Calculated properties

## rhombohedral TbKS2 [No. 166]
DFT (PBEsol) results
average volume per atom: 25.2 Å³/atom
experimental value: volume 25.94 Å³/atom (295 K, diffraction)

## rhombohedral bismuth antimonide [No. 160]
DFT (r2SCAN) results
average volume per atom: 34.4 Å³/atom

## tetragonal AlGa2InSb4 [No. 111], +2% (001) biaxial strain
CAM-B3LYP results
average volume per atom: 31.0 Å³/atom

## hexagonal Cu5Au [No. 189]
PET-OMat-S (machine-learned potential) results
average volume per atom: 12.9 Å³/atom

## wurtzite-derived MoZn3N4, -3% (001) biaxial strain
vdW-DF-cx results
average volume per atom: 11.8 Å³/atom
experimental value: unstrained MoZn3N4 (Pmn21): volume 12.33 Å³/atom (295 K, diffraction)

## orthorhombic AuRb2As [No. 63]
DFT (r2SCAN) results
average volume per atom: 32.9 Å³/atom

## rhombohedral lanthanum scandium oxide [No. 148]
DFT (PBEsol) results
average volume per atom: 14.1 Å³/atom
experimental value: LaScO3 (Pnma): volume 13.31 Å³/atom (diffraction)

## B19 MoRh [Pmma]
DFT-LDA results
average volume per atom: 14.1 Å³/atom

## cubic Zn3BeTe4 [No. 215], -1.5% (001) biaxial strain
MACE-MPA-0 (machine-learned potential) results
average volume per atom: 27.6 Å³/atom

## rhombohedral tantalum(IV) sulfide [No. 166], -0.8% (0001) biaxial strain
rVV10 results
average volume per atom: 20.1 Å³/atom
experimental value: unstrained TaS2 (Fmm2): volume 35.06 Å³/atom (diffraction)

## Zr2S [Cmcm]
DFT (PBEsol) results
average volume per atom: 19.7 Å³/atom

## rhombohedral In2Zn3O6 [No. 160], -1.5% (0001) biaxial strain
hybrid DFT (HSE06) results
average volume per atom: 12.5 Å³/atom